Computed values

We ran HSE06 on the (010) surface of CdZnSe2 (space group Cm) (6.2 Å film) and found that its computed smallest direct gap is 2.923 eV. In the lab, bulk CdZnSe2 (alloy, F-43m) shows a band gap of 2.1 eV (experimental value quoted from Adachi's 2009 compilation).